Computed values

We ran r²SCAN on orthorhombic Mg2Ta2Mo3N8 (space group Cmcm) and found that its volume is 10.3 Å³ per atom. Measurements on Au (P63/mmc) find a volume of 17.77 Å³/atom (diffraction). We ran r2SCAN+rVV10 on 2H-Au and found that its volume is 17.2 Å³ per atom.